| crystal | space group | system | experimental value | method | remark | result |
|---|---|---|---|---|---|---|
| ordered CaLaAl$_{0.5}$Ga$_{0.5}$S$_{4}$ | Pm | - | - | DFT-HSE06 | doubtful: the cell and its end members may not have kept one structure | energy relative to the composition-weighted average of CaLaAlS$_{4}$ and CaLaGaS$_{4}$ in their P21/m forms 0.109 meV per atom |
| CuAgZnBr4 | P222 | - | - | DFT-r2SCAN | - | theoretical band gap 1.57 eV |
| BaPPd | P$\bar{6}$m2 | (11$\bar{2}$0) surface plane, thickness t = 4.2 Å | - | DFT-r2SCAN | - | E$_{surf}$ 0.84 J m-2 |
| RhCu7 | Fm-3m | neutral C interstitial, 32-atom cell | - | DFT-r2SCAN | - | displacement d$_{max}$ of the most displaced host atom 0.117 Å |
| C$_{5}$Hf$_{4}$Nb | I4/m | (100) surface plane, thickness t = 7.2 Å | - | DFT-PBEsol | - | theoretical band gap 0.00 eV |
| MgScY | P4/nmm | (100) surface plane, thickness t = 5.0 Å | - | DFT-r2SCAN | - | theoretical band gap 0.00 eV |
| ordered Mg$_{0.2}$Zn$_{0.8}$Zr | P4/mmm | (101) surface plane, thickness t = 9.7 Å | - | r2SCAN+SOC | - | electron work function 3.89 eV |
| B$_{2}$Fe$_{2}$Ho | I4/mmm | - | - | DFT-HSE06 | - | theoretical band gap 0.00 eV |
| Pb$_{3}$Se$_{2}$SnTe$_{2}$ | P1 | substitutional arsenic on the tellurium site (next to 4 Pb and 2 Sn), 1 out of 8 | - | DFT-HSE06 | - | theoretical max. energy gap near E$_{F}$ 0.390 eV; theoretical gap between the highest occupied and lowest unoccupied levels 0.000 eV |
| BaLa$_{4}$ | I4/mmm | (101) surface plane, thickness t = 11.0 Å | - | DFT-HSE06 | - | electron work function 2.76 eV |
| Hf$_{2}$IrTa | P4/mmm | - | - | SevenNet-l3i5 (machine-learned potential) | doubtful: it relaxed to a cell whose proportions differ from the given one's by over 8% | volume per atom 19.0 A^3/atom |
| InNi$_{2}$PdSb | P3m1 | (11$\bar{2}$0) surface plane, thickness t = 4.2 Å | - | PET-OMat-S (machine-learned potential) | - | E$_{surf}$ 0.94 J m-2 |
| Hf$_{6}$Sn$_{2}$Zn | P$\bar{6}$2m | - | - | DFT-r2SCAN | - | volume per atom 21.2 A^3/atom |
| Au$_{4}$Ir$_{3}$La$_{8}$Pd | R$\bar{3}$m | neutral antisite palladium on the gold sublattice (site 1 of 2), 32-site supercell | - | DFT-r2SCAN | - | mean radial displacement of the defect's first coordination shell (positive outward) -0.074 Å; displacement d$_{max}$ of the most displaced host atom 0.078 Å |
| Ag$_{3}$RbSe$_{2}$ | P$\bar{3}$m1 | - | Ag3RbSe2 (C2/m): volume = 24.75 Å³/atom (diffraction) | AM05 | - | volume per atom 32.2 A^3/atom |
| Cs2KInCl6 | Fm-3m | (110) surface, 15.4 Å film | - | optB86b-vdW | - | CBM depth below vacuum 3.28 eV |
| ordered Mg$_{0.5}$Zn$_{0.5}$Se$_{0.75}$Te$_{0.25}$ | Cm | (010) surface plane, thickness t = 4.2 Å | - | DFT-HSE06 | - | theoretical band gap 3.63 eV |
| FeLiO$_{6}$Pb$_{2}$ | C2/c | - | - | DFT-PBEsol | not the ground state | E$_{form}$ -1.08 eV per atom |
| AgMg$_{5}$Rh | P4/mmm | substitutional nickel on the rhodium site, 1 out of 4 | - | DFT-PBEsol | - | substitutional energy 0.93 eV |
| CoNiZn$_{2}$ | Fm$\bar{3}$m | - | - | GAM | - | DOS near E$_{F}$ (about ±0.4 eV) 0.914 states/eV per atom |
| Ge$_{2}$Nb$_{2}$Ta | P4/mbm | (100) surface plane, thickness t = 3.4 Å | - | DFT-PBEsol | - | electron work function 4.42 eV |
| AlCoCuTi | F$\bar{4}$3m | substitutional hafnium on the titanium site, 1 out of 8 | - | TASK | - | DOS near E$_{F}$ (about ±0.4 eV) 0.673 states/eV per atom |
| ordered W$_{0.2}$Mo$_{0.8}$S$_{2}$ | Cm | 2D form, 1 monolayer | - | HSE12 | - | ionization potential 6.47 eV |
| HfSnZr | P4/nmm | (100) surface plane, thickness t = 10.2 Å | - | N12 | - | E$_{surf}$ 1.99 J m-2 |
| AgPdS$_{4}$ | P2/c | - | - | WC | - | DOS near E$_{F}$ (about ±0.4 eV) 0.515 states/eV per atom |
| Ta4Ru | I4/m | - | - | r2SCAN+D3(BJ)-ATM | - | DOS near E$_{F}$ (about ±0.2 eV) 0.587 states/eV per atom |
| O$_{3}$SnSr | R$\bar{3}$c | (11$\bar{2}$0) surface plane, thickness t = 11.5 Å | - | DFT-r2SCAN | - | CBM depth below vacuum 4.53 eV |
| Al$_{6}$Cu$_{2}$IrRu$_{3}$ | P4/mmm | neutral vacancy on the aluminum sublattice (next to 6 Al, 4 Cu and 4 Ir), 48-site supercell | - | DFT-PBEsol | - | DOS near E$_{F}$ (about ±0.4 eV) 0.477 states/eV per atom |
| inverse perovskite InNTi$_{3}$ | - | substitutional carbon on the nitrogen site, 1 out of 8 | - | DFT-HSE06 | - | theoretical gap between the highest occupied and lowest unoccupied levels 0.000 eV |
| Ba4Zn2In | R-3m | - | - | PET-OMAD-S (machine-learned potential) | - | lowest optical phonon frequency at Γ (imaginary shown as negative) 44.78 cm^-1 |
| Al5As4Sb | C2/m | - | - | PET-OMat-S (machine-learned potential) | - | volume per atom 19.8 A^3/atom |
| Hf4Zr3C2N5 | I4mm | O substituting for C (next to 6 Hf), 10% O | - | DFT-r2SCAN | - | DOS near E$_{F}$ (about ±0.4 eV) 0.273 states/eV per atom |